| formula | symmetry | system | method | remark | result | lab value |
|---|---|---|---|---|---|---|
| AgMg3 | - | (0001) film, about 12 Å thick, with Zn for the outermost Ag | GGA-PBEsol | - | mean distance to the nearest neighbour 2.975 Å; height between the outermost atoms 10.01 Å; distance from a replaced site to the nearest atom of the rest of the film 2.938 Å | - |
| Sr4Ca4SnGe3 | Pm | - | revTPSS | - | hole mass (harmonic mean over directions) 0.374 m_e | - |
| Ge4SSeTe2 | Cm | - | GGA-PBEsol | - | computed smallest direct gap 0.429 eV | - |
| WMoSTe3 | P-3m1 | neutral V_W, 36-atom cell, from the pure elements | rev-vdW-DF2 | - | formation energy 2.56 eV | - |
| Pt2NiCd | C2/m | - | PET-OMat-S (machine-learned potential) | - | lowest optical phonon at the zone centre (negative if imaginary) 86.30 cm⁻¹ | - |
| wurtzite MgO | P63mc | (11-20) surface, 5.0 Å film | HSE06+D3(BJ) | - | electron affinity 2.24 eV | MgO (Fm-3m): electron affinity = 1 eV |
| Na3Li5Se4 | P-43m | - | GGA-PBE | - | transverse speed of sound in a polycrystal 1.944 km/s; elastic Debye temperature 233.6 K | - |
| zincblende cadmium telluride | - | - | PET-MAD-S 1.6 (machine-learned potential) | - | volume 35.2 Å³ per atom | volume = 34.01 Å³/atom (diffraction) |
| Bi3Se4 | R-3m | - | PET-MAD-S 1.6 (machine-learned potential) | doubtful: it includes the strain energy of another functional's geometry | formation energy -0.33 eV per atom | formation enthalpy = -204.5 kJ/mol, or -0.3028 eV/atom (powder, 298 K, EMF of concentration cells) |
| SnPtS4 | Imma | (110)-oriented surface, 10.2 Å film | GGA-PBEsol | - | mean distance to the nearest neighbour 2.369 Å; distance between the film's outermost nuclei 8.538 Å; shortest distance between two atoms 2.284 Å | - |
| HfTiGe2Si2 | C2 | (100)-oriented surface, 6.5 Å film | GGA-PBEsol | - | work function 4.21 eV | - |
| TiZrO4 | I-4m2 | - | SevenNet-0 (machine-learned potential) | - | volume 13.4 Å³ per atom | - |
| TiPtSi2 | Pmc2_1 | (010)-oriented surface, 4.7 Å film | r²SCAN | - | work function 4.81 eV | - |
| TaNi2 | I4/mmm | (001) surface, 7.8 Å film | GGA-PBEsol | - | work function 5.13 eV | - |
| ThHf3Pd12 | P-3m1 | - | GGA-PBEsol | - | density of states within about 0.4 eV of the Fermi level 0.181 states/eV per atom; energy of mixing from ThPd3 and HfPd3 in the P63/mmc structure 20.53 meV/atom | - |
| CoNiAs2 | P-3m1 | (11-20)-oriented surface, 3.6 Å film | optB86b-vdW | - | work function 4.94 eV | - |